First-principles data

1. GaSe (space group #45): r2SCAN+rVV10 V/N 23.1 Å3/atom; vs observed: GaSe (P63/mmc): volume 24.13 Å³/atom (diffraction)